DFT results

Formula & Symmetry & System & Functional & Remark & Work function [eV] & experimental value \\
\hline
nickel (Ni) & - & (0001) slab, ~10 Å thick, outermost Ni replaced by Co & vdW-DF2 & - & 4.96 & - \\
LaYTe6 & - & sheet & AM05 & - & 5.04 & - \\
monoclinic HfTaSe₄ & P2/m & free-standing 2D crystal, 1-layer & LDA & - & 5.09 & - \\
CoSn2 & I4/mcm & (101) surface, 6.1 Å film & r2SCAN & - & 4.36 & - \\
δ-WN & P-6m2 & (11-20) surface, 8.5 Å film & PBEsol & - & 4.56 & WN (phase not stated): work function = 5 eV \\
B20 NiSi & P213 & (001) surface, 4.5 Å film & vdW-DF-cx & - & 4.75 & NiSi (Pnma): work function = 4.84 eV (approximate value) \\
hcp Ru & P63/mmc & (0001) surface, 17.0 Å film & WC & - & 5.30 & work function = 5.51 eV ((0001) face) \\
InZrCN & - & (110) slab, ~9 Å thick, indexed on the ordered crystal's axes & PBEsol & - & 3.63 & - \\
Hf₃VSe₈ & - & substitutional As impurity at the Se site (As_Se) (next to 3 Hf) in a sheet, doped with 12.5% arsenic & PBE & doubtful: the cell isn't fully relaxed & 5.66 & - \\
monoclinic Hf₂TaC₃(100) & C2/m & film thickness 13.6 Å & PBE & - & 3.63 & - \\
TiB & Pnma & (001) surface, 4.5 Å film & PBE & - & 3.86 & - \\
tetragonal WGeSi(110) & I4mm & film thickness 4.6 Å & PBE & - & 4.49 & - \\
monoclinic FePTe₃ & C2/m & free-standing 2D crystal, 1-layer & rVV10 & - & 4.89 & - \\
VSnSe4 & C2/m & sheet, 2 layers & r2SCAN & doubtful & 5.73 & - \\
MoB4 & Immm & (110) surface, 10.1 Å film & PBEsol & - & 5.13 & - \\
trigonal TaMoN₂(101̄0) & P3̄m1 & film thickness 9.9 Å & LDA & - & 4.56 & - \\
NiAl2 & Immm & (001) surface, 8.0 Å film & LDA & - & 4.12 & - \\
ZrSnSe4 & - & In substituting for Sn in a sheet, 1 in 6 & PBEsol & - & 5.93 & - \\
β-diantimony tetroxide(110) & C2/c & film thickness 7.9 Å & rSCAN & - & 6.60 & - \\
AgSe & F-43m & (110) surface, 19.0 Å film & r2SCAN+D3(BJ) & - & 6.03 & - \\
LaCu2 & P6/mmm & (11-20) surface, 4.3 Å film & PBE+D4 & - & 3.57 & - \\
Sr₂VO₄ & - & (001) slab, ~13 Å thick, outermost Sr replaced by Ba & r2SCAN & - & 1.24 & - \\
W2Mo & I4/mmm & (001) surface, 14.2 Å film & BLYP & - & 3.24 & - \\
monoclinic IrCo₄(001) & C2/m & film thickness 10.7 Å & PBE & - & 4.44 & - \\
monoclinic CoCu₂(100) & C2/m & film thickness 18.4 Å & PBE & - & 4.88 & - \\
orthorhombic CoNiAs₂(001) & Pnnm & film thickness 5.4 Å & PBE & - & 4.86 & - \\
hexagonal graphite (carbon) & - & free-standing 2D crystal, 2L & HSEsol & doubtful & 4.40 & C (graphene, P63/mmc): work function = 4.5 eV (monolayer, UPS) \\
cubic TiCo(110) & Pm3̄m & film thickness 10.4 Å & LDA & - & 4.32 & - \\
orthorhombic CoNiGeSi(010) & Pmn2₁ & film thickness 16.0 Å & PBE & - & 4.68 & - \\
hexagonal YGa₂(112̄0) & P6/mmm & film thickness 8.5 Å & PBE & - & 4.28 & - \\
trigonal Pt₂Al₃(101̄0) & P3̄m1 & film thickness 10.9 Å & PBEsol & - & 4.75 & - \\
tetragonal LaNi₂Ge₂(100) & I4/mmm & film thickness 8.3 Å & LDA & - & 4.17 & - \\